HSE06+D3 predicts that Os (P63/mmc) has an orientation-averaged shear modulus G of 329 GPa, an E_iso of 807 GPa, an effective isotropic Poisson ratio of 0.224, an elastic constant C11 of 900 GPa, an elastic constant C12 of 264 GPa and an elastic constant C13 of 260 GPa. In the lab, it shows a shear modulus of 275.2 GPa (single crystal, Hill average of measured single-crystal constants), a Young's modulus of 675.2 GPa (single crystal, Hill average of measured single-crystal constants), a Poisson's ratio of 0.25 (hcp, 298 K, annealed), a C11 of 749.5 GPa (single crystal, 300 K), a C12 of 229.9 GPa (single crystal, 300 K) and a C13 of 217.8 GPa (single crystal, 300 K).

B3LYP gives α-Al₂O₃ (R3̄c) an orientation-averaged shear modulus G of 156 GPa, an E_iso of 387 GPa, an effective isotropic Poisson ratio of 0.240, an elastic constant C11 of 486 GPa, an elastic constant C12 of 160 GPa and an elastic constant C13 of 111 GPa. Experiment gives it a shear modulus of 152 GPa (corundum, ceramic, 99.5% purity), a Young's modulus of 379 GPa (sapphire, single crystal), a Poisson's ratio of 0.22 (α (corundum), 293 K), a C11 of 497.2 GPa (trigonal (rhombohedral), single crystal), a C12 of 163.6 GPa (sapphire, single crystal, 298 K, resonance) and a C13 of 110.9 GPa (single crystal, 300 K).

r2SCAN+D4 predicts that EuB6 (Pm-3m) has an orientation-averaged shear modulus G of 118 GPa, an E_iso of 285 GPa, an effective isotropic Poisson ratio of 0.204, an elastic constant C11 of 463 GPa, an elastic constant C12 of 9.1 GPa and an elastic constant C13 of 9.1 GPa. In experiments on EuB6 (Pm-3m), the C11 is 415 GPa (single crystal, 200 K, ultrasonic) and the C12 is 42 GPa (single crystal, 200 K, ultrasonic).

revPBE+D3 gives rock-salt TiN (Fm3̄m) an orientation-averaged shear modulus G of 210 GPa, an E_iso of 511 GPa, an effective isotropic Poisson ratio of 0.219, an elastic constant C11 of 683 GPa, an elastic constant C12 of 114 GPa and an elastic constant C13 of 114 GPa. Experiment gives it a shear modulus of 210 GPa (polycrystal, 298 K), a Young's modulus of 440 GPa, a Poisson's ratio of 0.19 (cubic), a C11 of 625 GPa (cubic) and a C12 of 165 GPa (cubic).

vdW-DF-cx predicts that SmAlO₃ (Pnma) has an orientation-averaged shear modulus G of 119 GPa, an E_iso of 296 GPa, an effective isotropic Poisson ratio of 0.244, an elastic constant C11 of 301 GPa, an elastic constant C12 of 103 GPa and an elastic constant C13 of 116 GPa. Experimentally, it has a shear modulus of 123 GPa (perovskite, isotropic aggregate value).

r2SCAN0 predicts that HfGeO4 (I41/a) has an orientation-averaged shear modulus G of 115 GPa, an E_iso of 299 GPa, an effective isotropic Poisson ratio of 0.305, an elastic constant C11 of 473 GPa, an elastic constant C12 of 195 GPa and an elastic constant C13 of 154 GPa.

HSE06+D3 gives diopside (CaMgSi2O6) (C2/c) an orientation-averaged shear modulus G of 76.6 GPa, an E_iso of 190 GPa, an effective isotropic Poisson ratio of 0.239, an elastic constant C11 of 228 GPa, an elastic constant C12 of 80.7 GPa and an elastic constant C13 of 63.8 GPa. As measured, CaMgSi2O6 (C2/c) has a shear modulus of 67 GPa (clinopyroxene, 298 K), a Young's modulus of 160.3 GPa (diopside, isotropic mean value for mineral) and a Poisson's ratio of 0.26 (diopside, polycrystal, quasi-isotropic average).

LAK gives alpha-BiFeO₃ an orientation-averaged shear modulus G of 30.0 GPa, an E_iso of 81.1 GPa, an effective isotropic Poisson ratio of 0.351, an elastic constant C11 of 204 GPa, an elastic constant C12 of 92.7 GPa and an elastic constant C13 of 28.9 GPa. Measurements on it find a C11 of 215 GPa (by acoustic pump-probe spectroscopy, on a single crystal).

DFT-LDA gives body-centered tetragonal In an orientation-averaged shear modulus G of 7.62 GPa, an E_iso of 21.8 GPa, an effective isotropic Poisson ratio of 0.428, an elastic constant C11 of 69.6 GPa, an elastic constant C12 of 34.5 GPa and an elastic constant C13 of 47.1 GPa. As measured, In (I4/mmm) has a shear modulus of 3.63 GPa (A6 (tetragonal)), a Young's modulus of 10.8 GPa (in tension), a Poisson's ratio of 0.4498 (293 K), a C11 of 44.5 GPa (single crystal, 293 K), a C12 of 39.5 GPa (single crystal, 293 K) and a C13 of 40.5 GPa (single crystal, 293 K).

revPBE predicts that cubic KZnF₃ has an orientation-averaged shear modulus G of 29.9 GPa, an E_iso of 77.0 GPa, an effective isotropic Poisson ratio of 0.289, an elastic constant C11 of 98.4 GPa, an elastic constant C12 of 41.9 GPa and an elastic constant C13 of 41.9 GPa. In experiments on it, the shear modulus is 39.2 GPa (cubic perovskite, 295 K, Hill average of measured single-crystal elastic constants, ultrasonic pulse), the Poisson's ratio is 0.289 (cubic perovskite, 295 K, Hill average of measured single-crystal elastic constants, ultrasonic pulse), the C11 is 134.5 GPa and the C12 is 52.7 GPa.

SCAN gives MgCr₂O₄ (Cmcm) an orientation-averaged shear modulus G of 108 GPa, an E_iso of 275 GPa, an effective isotropic Poisson ratio of 0.280, an elastic constant C11 of 402 GPa, an elastic constant C12 of 126 GPa and an elastic constant C13 of 76.8 GPa.

rVV10 predicts that cubanite (CuFe₂S₃) has an orientation-averaged shear modulus G of 22.9 GPa, an E_iso of 61.7 GPa, an effective isotropic Poisson ratio of 0.347, an elastic constant C11 of 112 GPa, an elastic constant C12 of 50.3 GPa and an elastic constant C13 of 45.4 GPa.

vdW-DF2 gives Cu (Fm-3m) an orientation-averaged shear modulus G of 32.5 GPa, an E_iso of 88.3 GPa, an effective isotropic Poisson ratio of 0.356, an elastic constant C11 of 126 GPa, an elastic constant C12 of 90.3 GPa and an elastic constant C13 of 90.3 GPa. Experiment gives it a shear modulus of 48.3 GPa (293 K, isotropic aggregate), a Young's modulus of 120 GPa (fcc), a Poisson's ratio of 0.35 (298 K), a C11 of 169 GPa and a C12 of 122.1 GPa (single crystal, 298 K).

r2SCAN+D3 gives bromellite (BeO) an orientation-averaged shear modulus G of 169 GPa, an E_iso of 408 GPa, an effective isotropic Poisson ratio of 0.204, an elastic constant C11 of 470 GPa, an elastic constant C12 of 129 GPa and an elastic constant C13 of 89.1 GPa. Experimentally, BeO (P63mc) has a shear modulus of 165 GPa (293 K, polycrystal average from single-crystal data), a Young's modulus of 380 GPa (ceramic, 298 K), a Poisson's ratio of 0.26 (hexagonal, ceramic, 99.5% pure), a C11 of 470 GPa (bromellite), a C12 of 126.5 GPa (wurtzite, single crystal, 298 K, adiabatic) and a C13 of 88.48 GPa (single crystal, 300 K).

optB86b-vdW gives NaI (Fm3̄m) an orientation-averaged shear modulus G of 10.0 GPa, an E_iso of 25.2 GPa, an effective isotropic Poisson ratio of 0.257, an elastic constant C11 of 37.6 GPa, an elastic constant C12 of 7.1 GPa and an elastic constant C13 of 7.1 GPa. Measurements on it find a shear modulus of 8.4 GPa, a Young's modulus of 22 GPa, a Poisson's ratio of 0.271 (rock salt, single crystal, 295 K, Hill average of single-crystal constants, ultrasonic pulse), a C11 of 30.25 GPa (NaCl structure, single crystal, 298 K, adiabatic, ultrasonic) and a C12 of 9.12 GPa (single crystal, 300 K).

AM05 predicts that Sr(NO3)2 (Pa-3) has an orientation-averaged shear modulus G of 11.3 GPa, an E_iso of 29.9 GPa, an effective isotropic Poisson ratio of 0.326, an elastic constant C11 of 38.4 GPa, an elastic constant C12 of 23.8 GPa and an elastic constant C13 of 23.8 GPa. Experimentally, Sr(NO3)2 (Pa-3) has a shear modulus of 13.8 GPa (298 K, Hill average of single-crystal elastic constants), a Young's modulus of 30.9 GPa (293 K, Hill average of single-crystal elastic constants), a Poisson's ratio of 0.302 (298 K, Hill average of single-crystal elastic constants), a C11 of 42.81 GPa (298 K) and a C12 of 29.21 GPa (293 K, ultrasonic).

BLYP gives rutile MnF₂ (P4₂/mnm) an orientation-averaged shear modulus G of 27.6 GPa, an E_iso of 74.4 GPa, an effective isotropic Poisson ratio of 0.347, an elastic constant C11 of 94.9 GPa, an elastic constant C12 of 71.2 GPa and an elastic constant C13 of 64.5 GPa. In experiments on MnF2 (P42/mnm), the shear modulus is 31.65 GPa (rutile, 300 K, Hill average of single-crystal constants, pulse ultrasonic), the Poisson's ratio is 0.341 (rutile, 300 K, Hill average of single-crystal constants, pulse ultrasonic), the C11 is 101.9 GPa (295 K, average of earlier room-temperature measurements), the C12 is 78 GPa (rutile, single crystal, resonance frequency) and the C13 is 70.9 GPa (rutile, single crystal, ultrasonic light diffraction).

revPBE gives fluorite-type BaF₂ an orientation-averaged shear modulus G of 22.1 GPa, an E_iso of 57.3 GPa, an effective isotropic Poisson ratio of 0.297, an elastic constant C11 of 80.3 GPa, an elastic constant C12 of 30.4 GPa and an elastic constant C13 of 30.4 GPa. Experiment gives it a shear modulus of 25.5 GPa (298 K, Hill average of single-crystal elastic constants, ultrasonic), a Young's modulus of 65.8 GPa, a Poisson's ratio of 0.3, a C11 of 90 GPa (300 K) and a C12 of 40 GPa (single crystal, 300 K, adiabatic).

B3LYP gives K₂Ca(CO₃)₂ (R3̄m) an orientation-averaged shear modulus G of 22.4 GPa, an E_iso of 57.4 GPa, an effective isotropic Poisson ratio of 0.281, an elastic constant C11 of 114 GPa, an elastic constant C12 of 34.5 GPa and an elastic constant C13 of 22.4 GPa.

r2SCAN meta-GGA predicts that spinel ZnGa₂O₄ has an orientation-averaged shear modulus G of 87.2 GPa, an E_iso of 228 GPa, an effective isotropic Poisson ratio of 0.308, an elastic constant C11 of 271 GPa, an elastic constant C12 of 161 GPa and an elastic constant C13 of 161 GPa. As measured, it has a Young's modulus of 227 GPa (polycrystal).

AM05 predicts that C15 TaV2 (Fd-3m) has an orientation-averaged shear modulus G of 38.0 GPa, an E_iso of 107 GPa, an effective isotropic Poisson ratio of 0.415, an elastic constant C11 of 276 GPa, an elastic constant C12 of 179 GPa and an elastic constant C13 of 179 GPa. As measured, TaV2 (Fd-3m) has a shear modulus of 47.8 GPa (10 K, resonant ultrasound spectroscopy) and a Poisson's ratio of 0.375 (300 K, resonant ultrasound spectroscopy). As measured, TaV2 (alloy, Im-3m) has a Young's modulus of 143.8 GPa (295 K, resonant ultrasound spectroscopy).

optB88-vdW gives diaspore (AlO(OH)) an orientation-averaged shear modulus G of 115 GPa, an E_iso of 276 GPa, an effective isotropic Poisson ratio of 0.197, an elastic constant C11 of 325 GPa, an elastic constant C12 of 90.7 GPa and an elastic constant C13 of 75.1 GPa. Experiment gives it a shear modulus of 117.2 GPa (by Brillouin spectroscopy, on a single crystal).

r2SCAN+D3 gives L12 FeNi₃ an orientation-averaged shear modulus G of 110 GPa, an E_iso of 282 GPa, an effective isotropic Poisson ratio of 0.285, an elastic constant C11 of 307 GPa, an elastic constant C12 of 174 GPa and an elastic constant C13 of 174 GPa. In the lab, it shows a C11 of 246 GPa (298 K) and a C12 of 148 GPa (298 K).

MS2 predicts that barite (BaSO₄) has an orientation-averaged shear modulus G of 17.8 GPa, an E_iso of 48.3 GPa, an effective isotropic Poisson ratio of 0.357, an elastic constant C11 of 93.2 GPa, an elastic constant C12 of 48.7 GPa and an elastic constant C13 of 34.9 GPa. Experiment gives it a shear modulus of 23.8 GPa (barite, isotropic polycrystalline average), a Young's modulus of 57.8 GPa (barite, polycrystal, natural massive barite) and a Poisson's ratio of 0.31 (barite, isotropic polycrystalline average).

vdW-DF-cx gives face-centered cubic Au an orientation-averaged shear modulus G of 23.7 GPa, an E_iso of 67.8 GPa, an effective isotropic Poisson ratio of 0.433, an elastic constant C11 of 186 GPa, an elastic constant C12 of 161 GPa and an elastic constant C13 of 161 GPa. Experimentally, it has a shear modulus of 28 GPa (hard), a Young's modulus of 78 GPa (293 K), a Poisson's ratio of 0.42 (fcc, as drawn), a C11 of 186 GPa (single crystal, 298 K, adiabatic) and a C12 of 163.8 GPa (fcc, single crystal, 298 K, adiabatic).

GGA-PBE gives reedmergnerite (NaSi₃BO₈) an orientation-averaged shear modulus G of 46.0 GPa, an E_iso of 113 GPa, an effective isotropic Poisson ratio of 0.225, an elastic constant C11 of 209 GPa, an elastic constant C12 of 12.1 GPa and an elastic constant C13 of 45.4 GPa.

DFT-LDA gives hexagonal La2O3 (P-3m1) an orientation-averaged shear modulus G of 48.8 GPa, an E_iso of 130 GPa, an effective isotropic Poisson ratio of 0.336, an elastic constant C11 of 233 GPa, an elastic constant C12 of 141 GPa and an elastic constant C13 of 94.4 GPa.

optB86b-vdW gives otavite (CdCO₃) an orientation-averaged shear modulus G of 34.4 GPa, an E_iso of 92.7 GPa, an effective isotropic Poisson ratio of 0.346, an elastic constant C11 of 184 GPa, an elastic constant C12 of 95.8 GPa and an elastic constant C13 of 76.7 GPa.

SCAN gives hexagonal MgB₂ an orientation-averaged shear modulus G of 127 GPa, an E_iso of 300 GPa, an effective isotropic Poisson ratio of 0.180, an elastic constant C11 of 452 GPa, an elastic constant C12 of 56.3 GPa and an elastic constant C13 of 38.0 GPa. As measured, it has a shear modulus of 115.6 GPa (polycrystal, 295 K, resonant ultrasound spectroscopy), a Young's modulus of 272.5 GPa (ceramic, resonant ultrasound spectroscopy) and a Poisson's ratio of 0.183 (ceramic, resonant ultrasound spectroscopy).

GGA-PBEsol predicts that B1 LiBr has an orientation-averaged shear modulus G of 18.9 GPa, an E_iso of 46.5 GPa, an effective isotropic Poisson ratio of 0.230, an elastic constant C11 of 52.3 GPa, an elastic constant C12 of 17.0 GPa and an elastic constant C13 of 17.0 GPa. Measurements on it find a shear modulus of 15.02 GPa (NaCl structure, polycrystal, 298 K, Voigt-Reuss-Hill average of single-crystal constants, from single-crystal elastic constants), a Young's modulus of 37.67 GPa (NaCl structure, polycrystal, 298 K, Voigt-Reuss-Hill average of single-crystal constants, from single-crystal elastic constants), a Poisson's ratio of 0.267 (single crystal, 300 K), a C11 of 39.29 GPa (B1, single crystal, 298 K, adiabatic) and a C12 of 18.8 GPa (rock salt, single crystal).

rev-vdW-DF2 gives AlB2-type ZrB₂ an orientation-averaged shear modulus G of 232 GPa, an E_iso of 528 GPa, an effective isotropic Poisson ratio of 0.137, an elastic constant C11 of 564 GPa, an elastic constant C12 of 58.9 GPa and an elastic constant C13 of 126 GPa. When ZrB2 (P6/mmm) is measured, the shear modulus is 220 GPa (ceramic), the Young's modulus is 500 GPa (ceramic, 298 K), the Poisson's ratio is 0.14 (298 K), the C11 is 567.8 GPa (single crystal, 300 K), the C12 is 57 GPa (hexagonal) and the C13 is 120.5 GPa (single crystal, 300 K).

r2SCAN+D3 gives Ba2YCu3O7 (Pmmm) an orientation-averaged shear modulus G of 68.2 GPa, an E_iso of 175 GPa, an effective isotropic Poisson ratio of 0.280, an elastic constant C11 of 246 GPa, an elastic constant C12 of 130 GPa and an elastic constant C13 of 71.4 GPa. Measurements on Ba2YCu3O7 (Pmmm) find a shear modulus of 38.9 GPa (207 K, bulk YBCO with microcracks), a Young's modulus of 157.9 GPa (powder, 0 K, ultrasonic pulse-echo) and a Poisson's ratio of 0.163 (4.2% porosity, nominal oxygen content).